{"formula": "Mg3Zn2O5", "sg": "C2/m, No. 12", "case": "biaxial ε∥ = -1.5%, (010) plane", "xc": "DSH", "theoretical smallest direct gap [eV]": 6.672}
{"formula": "Ba2LaTaO6", "sg": "R-3, No. 148", "xc": "HSEsol+SOC", "theoretical smallest direct gap [eV]": 5.212}
{"formula": "α-SnS", "sg": "Pnma", "xc": "evGW0@r²SCAN", "remark": "doubtful: the result may owe much to the strain of another method's geometry", "theoretical smallest direct gap [eV]": 1.728, "experiment": "smallest direct gap = 1.3 eV (orthorhombic, approximate)"}
{"formula": "Bi2OS2", "sg": "P4/nmm, No. 129", "case": "biaxial ε∥ = +3%, (110) plane", "xc": "HLE17", "theoretical smallest direct gap [eV]": 1.393, "experiment": "unstrained Bi2OS2 (tetragonal layered, CeOBiS2 type, P4/nmm): band gap = 0.99 eV (powder, diffuse reflectance)"}
{"formula": "InGa5P6", "sg": "P31m", "case": "on the lattice of InGa5As6", "xc": "r2SCAN", "theoretical smallest direct gap [eV]": 1.092}
{"formula": "BeCdO2", "sg": "Pmn2_1, No. 31", "xc": "HISS+SOC", "theoretical smallest direct gap [eV]": 3.836}
{"formula": "BaZrS3", "sg": "Pm-3m, No. 221", "xc": "HSE06", "theoretical smallest direct gap [eV]": 1.649, "experiment": "BaZrS3 (distorted perovskite, Pnma): band gap = 1.81 eV (ceramic, 300 K, photoluminescence)"}
{"formula": "CuInC4N4", "sg": "P-43m, No. 215", "xc": "MS1", "theoretical smallest direct gap [eV]": 3.402}
{"formula": "Cd8S6SeTe", "sg": "R3m, No. 160", "case": "ε = +2% along [0001], all other strain components zero", "xc": "r²SCAN50", "theoretical smallest direct gap [eV]": 2.705, "energy relative to the unstrained cell [meV/atom]": 3.282, "uniaxial stress, positive in tension [GPa]": 1.975}
{"formula": "Cu2InAlS2Se2", "sg": "P1, No. 1", "xc": "HSE06", "theoretical smallest direct gap [eV]": 1.770}
{"formula": "HfTiO4", "sg": "Pmc2_1, No. 26", "xc": "SCAN0", "theoretical smallest direct gap [eV]": 5.789}
{"formula": "InGaBP3", "sg": "P6_3mc, No. 186", "case": "biaxial ε∥ = -3%, (0001) plane", "xc": "HSE06", "theoretical smallest direct gap [eV]": 0.815, "energy relative to the unstrained cell [meV/atom]": 21.21, "mean in-plane stress, positive in tension [GPa]": -6.264}